BiClTe in P6₃mc, No. 186 | HSE06 | calculated E_g (direct): 2.18 eV; vs lab value: band gap 0.77 eV (an absorption edge that doping may raise slightly, at 5 K, by infrared transmission, on thin flakes)
Cl₄OW in I4, No. 79 | MS2 | atomic volume: 26.6 Å^3/atom; vs lab value: volume 23.94 Å³/atom (diffraction)
MgGa2S4 in C2/c | revPBE+D3 | ε_∞: 5.80
As₂K₃S₈Sm in C2/c, No. 15 | SCAN | atomic volume: 27.8 Å^3/atom; vs lab value: volume 27.49 Å³/atom (220 K, diffraction)
GeLi₂O₃ in Cmc2₁, No. 36 | r2SCAN | E_form: -2.13 eV per atom
Na2In2GeS6 in Cc | PBE+D3 | lattice parameter along the a axis: 12.211 Å | unit cell dimension b: 7.695 Å | c: 12.277 Å | angle β between lattice vectors a and c: 109.35 deg; vs lab value: a = 12.165, b = 7.821, c = 12.236 Å (single crystal, 293 K, single-crystal X-ray diffraction, on the paper's own axes)
Al₁₄Ca₁₂O₃₃ in I-4, No. 82 | HSE06+D3 | E_form: -3.19 eV per atom; vs lab value: Al14Ca12O33 (I-43d): formation enthalpy -19430 kJ/mol (298 K)
NaMnF3 in Pnma | LDA | atomic volume: 11.7 Å^3/atom; vs lab value: volume 12.76 Å³/atom (diffraction)
szomolnokite (FeSO₄·H₂O) | optB88-vdW | effective isotropic shear modulus μ: 25.4 GPa | isotropic modulus of elasticity E: 65.8 GPa | Poisson's ratio of a randomly oriented polycrystal: 0.296 | C11: 128 GPa | C12: 59.2 GPa | C13: 34.9 GPa
CsCl-type AuY | r2SCAN | E_form: -0.92 eV per atom
tetragonal spinel Mn₂O₄Zn | r2SCAN+U | atomic volume: 10.8 Å^3/atom; vs lab value: volume 10.80 Å³/atom (diffraction)
monoclinic double perovskite NbO₆Sr₂Y | PBE+D3 | ε_∞: 4.58